Simulation summary

When ordered W$_{0.5}$Mo$_{0.5}$S$_2$ [Pm] (-0.5% biaxial strain parallel to (001)) is calculated with PBE+D3(BJ) (remark: without LO-TO splitting), the top zone-centre optical mode is 454 cm⁻¹.

We ran GFN1-xTB (tight binding) on zincblende Si$_{0.5}$Ge$_{0.5}$ (remark: without LO-TO splitting) and found that its top zone-centre optical mode is 332 cm⁻¹. Measurements on Si0.5Ge0.5 (diamond-type random alloy, Fd-3m) find a highest zone-centre phonon of 490 cm⁻¹ (film, 300 K, Raman scattering).

We ran GFN1-xTB (tight binding) on ordered W$_{0.5}$Mo$_{0.5}$Se$_2$ [P$\bar{6}$m2] (+3.6% biaxial strain in (0001), no Poisson relaxation) (remark: without LO-TO splitting) and found that its top zone-centre optical mode is 288 cm⁻¹.

We ran MACE-MPA-0 (machine-learned potential) on Al2 As5 Sc2 Y1 [R3m] (remark: without LO-TO splitting) and found that its top zone-centre optical mode is 248 cm⁻¹.

When Au1 In2 [P$\bar{3}$m1] is calculated with DFT-LDA (remark: without LO-TO splitting), the top zone-centre optical mode is 150 cm⁻¹.

We ran PET-MAD-S 1.6 (machine-learned potential) on La2Ag4InGa [R-3m] (remark: without LO-TO splitting) and found that its top zone-centre optical mode is 138 cm⁻¹.

When N2 Nb1 Ti1 [P321] is calculated with MACE-MPA-0 (machine-learned potential) (remark: without LO-TO splitting), the top zone-centre optical mode is 628 cm⁻¹.

We ran DFT (PBEsol) on KBrF4 [I4/mcm] (remark: without LO-TO splitting) and found that its top zone-centre optical mode is 511 cm⁻¹. Measurements on it find a highest zone-centre phonon of 530 cm⁻¹ (Raman spectroscopy).

We ran DFT (PBE) on gamma-vanadium dihydride (remark: without LO-TO splitting) and found that its top zone-centre optical mode is 1352 cm⁻¹.

We ran PET-OMat-S (machine-learned potential) on europium hexaboride [Pm$\bar{3}$m] (remark: without LO-TO splitting) and found that its top zone-centre optical mode is 1245 cm⁻¹. When EuB6 (Pm-3m) is measured, the highest zone-centre phonon is 1238 cm⁻¹ (300 K, A1g, highest of the Raman-active modes, Raman scattering).

We ran DFT (PBEsol) on cubic antiperovskite lithium oxychloride (+2.25% biaxial strain parallel to (111)) (remark: without LO-TO splitting) and found that its top zone-centre optical mode is 531 cm⁻¹.

When CaF2-type cobalt disilicide (-0.75% biaxial strain parallel to (001)) is calculated with PET-OMAD-S (machine-learned potential) (remark: without LO-TO splitting), the top zone-centre optical mode is 345 cm⁻¹.

We ran PBEsol+D3 on Al4Se3S [P3m1] (remark: without LO-TO splitting) and found that its top zone-centre optical mode is 483 cm⁻¹.

We ran SevenNet-l3i5 (machine-learned potential) on Co1 Ni1 Ru1 Si6 [I4mm] (remark: without LO-TO splitting) and found that its top zone-centre optical mode is 392 cm⁻¹.

We ran r2SCAN+rVV10 on α-molybdenum ditelluride (at p = 1.5 GPa) (remark: without LO-TO splitting) and found that its top zone-centre optical mode is 296 cm⁻¹. Experiment gives MoTe2 (P63/mmc) at ambient pressure a highest zone-centre phonon of 290 cm⁻¹ (micro-Raman).

We ran r2SCAN meta-GGA on Al1 As2 Bi2 Ga3 [Cm] (using the Ga$_3$AlAs$_2$Sb$_2$ cell parameters) (remark: without LO-TO splitting) and found that its top zone-centre optical mode is 371 cm⁻¹.

When Ga4 N5 Y1 [R$\bar{3}$m] is calculated with PET-OMat-S (machine-learned potential) (remark: without LO-TO splitting), the top zone-centre optical mode is 626 cm⁻¹.

We ran PET-OMat-S (machine-learned potential) on VNi2Pb [Fm-3m] (remark: without LO-TO splitting) and found that its top zone-centre optical mode is 169 cm⁻¹.

We ran MACE-MPA-0 (machine-learned potential) on Cu4 S1 Se1 Te2 [P3m1] (remark: without LO-TO splitting) and found that its top zone-centre optical mode is 297 cm⁻¹.

When Al2CS [R3m] is calculated with DFT (PBE) (remark: without LO-TO splitting), the top zone-centre optical mode is 719 cm⁻¹.

We ran DFT (PBEsol) on C1 Hf1 N1 Zr1 [P4/mmm] (remark: without LO-TO splitting) and found that its top zone-centre optical mode is 550 cm⁻¹.

When O4 Sn1 Zr1 [Cmmm] (-2% biaxial strain parallel to (010)) is calculated with rigid-ion Morse (force field) (remark: without LO-TO splitting), the top zone-centre optical mode is 946 cm⁻¹.

We ran PET-OMat-S (machine-learned potential) on anatase titania (+2% biaxial strain parallel to (001)) (remark: without LO-TO splitting) and found that its top zone-centre optical mode is 563 cm⁻¹. As measured, unstrained TiO2 (anatase, I41/amd) has a highest zone-centre phonon of 639 cm⁻¹ (powder, Raman).

When Ag1 Na3 O1 [Pm$\bar{3}$m] is calculated with DFT (PBEsol) (remark: without LO-TO splitting), the top zone-centre optical mode is 343 cm⁻¹.